Calculated properties

Compound & Symmetry & Case & Method & Remark & Result & experiment \\
\hline
potassium lithium sulphate & F$\bar{4}$3m, #216 & - & SevenNet-0 (machine-learned potential) & - & heat of formation -1.90 eV per atom & - \\
Pb1 S2 Se1 Te1 Zn3 & Pm, #6 & - & HSE06 & - & mean Se–neighbor distance (3 nearest neighbors) 2.445 Å; mean S–neighbor distance (3 nearest neighbors) 2.484 Å & - \\
Be1 Cd1 Se1 Te1 & I2$_1$2$_1$2$_1$, #24 & - & LDA & - & theoretical band gap 1.30 eV & - \\
Pt5 Rh1 & Cmmm, #65 & - & r2SCAN & without LO-TO splitting & maximum zone-center phonon frequency (no LO-TO splitting) 198 cm^-1 & - \\
Ga2 Ge1 N4 Zn1 & I$\bar{4}$2m, #121 & +1.5% biaxial strain in the (001) plane & HSE06 & - & theoretical minimum vertical band gap 2.834 eV & unstrained Ga2 Ge1 N4 Zn1 (alloy, P63mc): band gap = 3.02 eV \\
Ga1 O3 Y1 & Pcca, #54 & - & r2SCAN & - & theoretical band gap 4.25 eV & - \\
Ge1 Hf2 & I4/mcm, #140 & +1.5% uniaxial strain along [100] & r2SCAN+SOC & - & V/N 19.3 Å³ per atom & - \\
In2O3 & Pbcn & +1.5% uniaxial strain along [010], other dimensions held & r2SCAN & - & theoretical band gap 1.47 eV & unstrained In2O3 (cubic, Ia-3): band gap = 2.8 eV \\
ZrNiCuSi2 & I-4m2 & +2.4% uniaxial strain along [100], other dimensions held & HSE06 & - & theoretical band gap 0.00 eV & - \\
Be1 Cd2 S8 Zn5 & R3m, #160 & - & MACE-MPA-0 (machine-learned potential) & - & isotropic shear modulus μ (Hill approximation) 26.23 GPa; Hill Young's modulus E$_H$ 69.49 GPa; stiffness matrix element C11 105.0 GPa; stiffness matrix element C12 46.49 GPa; stiffness matrix element C13 39.87 GPa; stiffness matrix element C33 133.4 GPa & - \\
B4 Sc1 Y1 & Pmmm, #47 & 1 + 1 superlattice & PBEsol & - & electron-phonon mass enhancement parameter λ 0.349; electron MFP at 300 K 10.33 nm & - \\
As1 La2 N1 & P4/mmm, #123 & - & PBEsol & - & lowest q = 0 optical phonon frequency ν$_{opt}$ (minus sign if imaginary) -219.6 cm^-1 & - \\